DFT results

PBE0@PBE run on trigonal ordered Cd₀.₅Zn₀.₅Te (space group #156) finished: calculated smallest valence-to-conduction band gap at the same k-point = 2.274 eV
mBJ run on rhombohedral ordered Cd₀.₆Zn₀.₄S₀.₆Se₀.₄ (space group #160), uniaxial strain ∥ [11̄00]: -4.5%, transverse dimensions constant finished: calculated smallest valence-to-conduction band gap at the same k-point = 2.581 eV
LDA run on MgZn3Se4 (space group P3m1), +3% biaxial strain in the (0001) plane finished: calculated smallest valence-to-conduction band gap at the same k-point = 1.171 eV
PBE0@PBE run on chalcopyrite AgGaS₂ finished: calculated smallest valence-to-conduction band gap at the same k-point = 2.883 eV [observed: band gap 2.75 eV (298 K)]
PBE run on trigonal ordered Cd₀.₅Zn₀.₅S (space group #156), under biaxial strain of +1.2% in the (101̄0) plane finished: calculated smallest valence-to-conduction band gap at the same k-point = 1.095 eV
LDA run on sphalerite (ZnS), under uniaxial strain of +2% in the [111] direction finished: calculated smallest valence-to-conduction band gap at the same k-point = 2.015 eV [observed: unstrained ZnS (zincblende, F-43m): band gap 3.68 eV (300 K)]
HSE06@PBE run on hexagonal MoSeTe (space group #187) finished: calculated smallest valence-to-conduction band gap at the same k-point = 1.142 eV
PBE+D3(BJ) run on In4Te2SeS (space group P3m1), -3% biaxial strain in the (0001) plane finished: calculated smallest valence-to-conduction band gap at the same k-point = 0.224 eV
HSE03 run on BN (space group P63/mmc), +2.4% biaxial strain in the (0001) plane finished: calculated smallest valence-to-conduction band gap at the same k-point = 4.487 eV [observed: BN (hexagonal (h-BN), P63/mmc): smallest direct gap 6.4 eV (film, 300 K, photocurrent spectroscopy)]
HSE06@PBE run on rhombohedral KLi₆BiO₆ (space group #166), under uniaxial strain of +1% in the [11̄00] direction finished: calculated smallest valence-to-conduction band gap at the same k-point = 3.016 eV
r2SCAN+rVV10 run on PbMgO2, sheet finished: calculated smallest valence-to-conduction band gap at the same k-point = 2.913 eV
PBEsol run on NiAsS₃, sheet (remark: doubtful: the gap is so narrow that the bands may be crossed or inverted) finished: calculated smallest valence-to-conduction band gap at the same k-point = 0.339 eV
HSE06 run on Cs₂SnI₆ double perovskite, under uniaxial strain of -1% in the [001] direction finished: calculated smallest valence-to-conduction band gap at the same k-point = 0.964 eV
PBEsol run on ZnHfSi2O7 (space group C2) finished: calculated smallest valence-to-conduction band gap at the same k-point = 4.107 eV
PBE0 run on cubic ordered Mg₀.₅Zn₀.₅Ga₂O₄ (space group #216) finished: calculated smallest valence-to-conduction band gap at the same k-point = 5.183 eV [observed: Mg0.5Zn0.5Ga2O4 (alloy, spinel, Fd-3m): optical gap 4.75 eV (single crystal, optical absorption)]
PBEsol run on ScBiSb2Te6, sheet finished: calculated smallest valence-to-conduction band gap at the same k-point = 1.169 eV